Calculated properties

Ir2AgZn3 [Cmmm] | SOGGA | calculated band gap E_g: 0.00 eV
Y2PtCuAl4 [Amm2] | PET-MAD-S 1.6 (machine-learned potential) | bulk elastic modulus: 87 GPa
Ta2CrMn [P4/mmm] | HISS | DOS within ~0.2 eV of E_F: 0.467 states/eV per atom | Fermi velocity averaged over the Fermi surface: 5.262 10⁵ m/s
divanadium carbide (V2C) [R-3m] | LDA | DOS within ~0.2 eV of E_F: 0.914 states/eV per atom | Fermi velocity averaged over the Fermi surface: 2.439 10⁵ m/s
Mg3Cd5C4 [P-43m] | r2SCAN | formation energy: 0.67 eV atom⁻¹
CaLaZnNbO6 [P1] | r2SCAN | calculated minimum direct energy gap: 3.686 eV
table salt (NaCl), under biaxial strain of +1.6% in the (110) plane | PET-OMAD-S (machine-learned potential) | V/N: 22.5 Å^3/atom; vs lab value: unstrained NaCl (Fm-3m): volume = 22.43 Å³/atom (diffraction)
Ba2TaSnO6 [P4/mmm], +1.5% [110] uniaxial strain | r2SCAN | DOS within ~0.2 eV of E_F: 0.096 states/eV per atom | E_strained − E_unstrained: 2.217 meV atom⁻¹ | tension-positive uniaxial stress: 3.264 GPa
Cs2SrH4 [I4/mmm] | PBEsol+SOC | formation energy: -0.34 eV atom⁻¹
GaAl2P3 [P3m1] | WC+SOC | calculated band gap E_g: 1.41 eV
Ti4CN3 [Pmmm] | r²SCAN+SOC | formation energy: -1.75 eV atom⁻¹
W3MoSi8 [P4/mmm] | r2SCAN | a: 3.210 Å | length of lattice vector c: 15.61 Å | D_calc: 9.004 g/cm^3 | average nearest-neighbor distance: 2.586 Å